Benchmark for CH4LaNaO7P2 (P21/c)

Volume
- calculated, r2SCAN+rVV10: 10.73 Å³/atom
- expt.: 10.98 Å³/atom (298 K, diffraction)